First-principles data

We ran DFT-PBEsol on rhombohedral CoSi2 in #166 (under -1% of biaxial strain in the (111) plane) and found that its average DOS within approximately ±0.4 eV of the Fermi level is 0.364 states/eV per atom.

When rhombohedral AuCrS2 in #166 is calculated with WC, the largest atomic spin magnetic moment is 2.754 μB.

We ran r²SCAN+rVV10 on monoclinic SnGeSeTe in #6 and found that its mean atomic volume is 28 Å3/atom.

We ran DFT-PBE on trigonal SnSi5C6 in #156 and found that its lattice parameter a is 3.184 Å and its c is 15.67 Å.

When cubic CuAu7 in #225 is calculated with DFT (LDA), the formation energy from the elements is 0.0 eV atom⁻¹.

In experiments on VO2 (P42/mnm), the formation enthalpy is -713 kJ/mol (tetragonal). When rutile VO2 is calculated with DFT-PBEsol (remark: doubtful), the formation energy from the elements is -2.5 eV atom⁻¹.

As measured, NbO2 (distorted rutile (tetragonal), I41/a) has a band gap of 0.76 eV (film, 300 K, spectroscopic ellipsometry and absorption spectroscopy). When a neutral vacant Nb site in tetragonal NbO2 in #88 (24-atom cell) is calculated with DFT-PBEsol, the calculated largest spacing between adjacent energy levels near the Fermi level is 1.481 eV and the calculated E_LUMO − E_HOMO is 0.000 eV.

We ran SevenNet-l3i5 (machine-learned potential) on Sr2FeNiO6 in P4/mmm and found that its mean atomic volume is 12 Å3/atom.

When In4AlGaPAs5 in Cm is calculated with DFT-PBEsol, the mean atomic volume is 26 Å3/atom.

As measured, NbNO (P21/c) has a band gap of 2.3 eV (film, 40 nm, (100) face, absorption edge from transmittance and reflectance). We ran HSE06@PBE on tetragonal NbNO(100) in #109 (5.9 Å film) and found that its calculated band gap E_g is 2.7 eV.

We ran DFT-PBE on Sb substituting for Te (site 2 of 4) in a sheet of WMoTe4 (1 in 24) and found that its average DOS within approximately ±0.4 eV of the Fermi level is 0.289 states/eV per atom.

When trigonal GeSiCSn in #156 is calculated with AM05, the average DOS within approximately ±0.4 eV of the Fermi level is 0.089 states/eV per atom.